Calculations on TiMoNi$_{2}$B$_{2}$ (titanium molybdenum nickel boride) (space group Pmn2$_{1}$, No. 31) with DFT-r2SCAN yield a theoretical density of 7.67 g/cm^3, an energy above the convex hull of competing phases of 47 meV per atom, an E$_{coh}$ of 5.93 eV atom⁻¹ and a density of states at the Fermi level of 0.26 per eV per atom.

Calculations on Tl$_{2}$NiF$_{4}$ (thallium nickel fluoride) (space group I4/mmm, No. 139) with r²SCAN+U yield a net magnetization of 0.0 μB per atom.

With HSE06+D3, we obtain for PtSBr (space group C2/m) a heat of formation of -0.3 eV atom⁻¹.

Calculations on AlWO$_{4}$ (aluminum tungsten oxide) (space group C2/m, No. 12) with DFT-HSE06 yield a V/N of 10 Å³/atom. In the lab, AlWO4 (C2/m) shows a volume of 9.78 Å³/atom (diffraction).

Calculations on Cs$_{2}$PtN$_{2}$ (cesium platinum nitride) (space group Immm, No. 71) with r²SCAN+rVV10 yield a net magnetization of 0.0 μB per atom.

With r²SCAN+rVV10, we obtain for CsWCl5 (space group C2/m) a V/N of 27 Å³/atom.

With DFT-r2SCAN, we obtain for Cs2CuSb (space group Cmcm) a theoretical density of 4.61 g/cm^3, an energy above the convex hull of competing phases of 25 meV per atom and an E$_{coh}$ of 2.37 eV atom⁻¹.

With DFT-r2SCAN, we obtain for ScCuSn intermetallic (space group F-43m, No. 216) a computed band gap of 0.0 eV.

Calculations on P$_{2}$Br$_{3}$Cl$_{4}$ (space group P-1, No. 2) with r²SCAN+D4 yield a V/N of 32 Å³/atom.

With r²SCAN+U, we obtain for CsFeRu$_{2}$O$_{8}$ (cesium iron ruthenium oxide) (space group C2/m, No. 12) a V/N of 17 Å³/atom.

Calculations on Co$_{6}$H (cobalt hydride) (space group C2/m, No. 12) with DFT-r2SCAN yield a net magnetization of 1.6 μB per atom.

With r²SCAN0, we obtain for aluminum orthoborate (AlBO$_{3}$) (space group C2/c, No. 15) a heat of formation of -3.0 eV atom⁻¹.

Calculations on LiAuCl$_{2}$ (lithium gold chloride) (space group R-3m, No. 166) with r²SCAN+rVV10 yield a theoretical density of 5.54 g/cm^3, an energy above the convex hull of competing phases of 37 meV per atom and an E$_{coh}$ of 3.21 eV atom⁻¹.

With r²SCAN+rVV10, we obtain for Cs$_{3}$Sb$_{2}$Te$_{3}$ (space group P-1, No. 2) (no spin) a computed band gap of 1.0 eV.

With DFT-r2SCAN, we obtain for YFeSi (yttrium iron silicide) (space group P4/nmm, No. 129) a heat of formation of -0.5 eV atom⁻¹.

Calculations on titanium(III) chloride (TiCl$_{3}$) (space group C2/c, No. 15) with a test of r²SCAN+U+rVV10's magnetic order (no splitting calculated) yield an average altermagnetic splitting ⟨ΔE⟩ from HSE06 of 0.000 eV.

With r²SCAN+U+rVV10, we obtain for MnNbI$_{4}$ (manganese niobium iodide) (space group P2/m, No. 10) a heat of formation of -0.6 eV atom⁻¹.

With DFT-r2SCAN, we obtain for Li3CrN3 (space group C2221) a V/N of 10 Å³/atom.

Calculations on Ta$_{3}$Os intermetallic (space group P4/mmm, No. 123) with DFT-r2SCAN yield a bulk modulus K of 255 GPa.

With r²SCAN+rVV10, we obtain for Gd4BiO4Cl (space group Cmmm) a V/N of 19 Å³/atom.

With DFT-r2SCAN, we obtain for zinc-blende InP (space group F-43m) a shear modulus G of 34 GPa and a Young's modulus (Y) of 88 GPa. In the lab, it shows a shear modulus of 34 GPa and a Young's modulus of 95 GPa (polycrystal).

Calculations on NaZn$_{2}$InSe$_{4}$ (sodium zinc indium selenide) (space group R-3m, No. 166) with the Wannier-Mott model (on r²SCAN's masses and permittivity) yield a computed excitonic binding energy entering the optical bandgap of 0.04 eV.

Calculations on PbSb(BF4)F6 (space group P1) with r²SCAN+rVV10 yield a theoretical density of 4.90 g/cm^3 and an E$_{coh}$ of 4.35 eV atom⁻¹.

Calculations on Sr3CaN2I2 (space group Cm) with DFT-r2SCAN yield a net magnetization of 0.0 μB per atom.

Calculations on beta-Li2TiO3 (space group C2/c) with DD-r²SCANH yield a smallest vertical gap relative to the band gap E$_{g}$, both from DD-r2SCANH of 0.20 eV.

With DFT-r2SCAN, we obtain for TiNiBe intermetallic (space group Pnma, No. 62) a V/N of 12 Å³/atom.

With vdW-DF3-opt2, we obtain for Ge$_{2}$SbTe$_{2}$ (space group P1, No. 1) a V/N of 28 Å³/atom.

With DFT-r2SCAN, we obtain for LiFe$_{6}$Ge$_{6}$ (lithium iron germanide) (space group P6/mmm, No. 191) a highest magnetic moment on any atom of 2.39 μB, a volume magnetization μ$_{0M}$ of 0.00 T, an unsigned degree of spin polarisation at E$_{F}$ of 0.0 % and a min(E$_{non}$-FM) − E$_{FM}$ of -36.8 meV per magnetic atom.

Calculations on Th3GaN (space group Pm-3m) with DFT-r2SCAN yield a heat of formation of -0.8 eV atom⁻¹.

With DD-r²SCANH with spin-orbit coupling, we obtain for LuYN$_{2}$ (lutetium yttrium nitride) (space group R-3m, No. 166) a computed band gap of 0.9 eV.

Calculations on Ni$_{2}$MnTeO$_{6}$ (space group R3, No. 146) with r²SCAN+U yield a theoretical density of 6.04 g/cm^3.

With DFT-PBE, we obtain for La$_{5}$Ni$_{4}$P$_{5}$ (lanthanum nickel phosphide) (space group R-3m, No. 166) a V/N of 20 Å³/atom.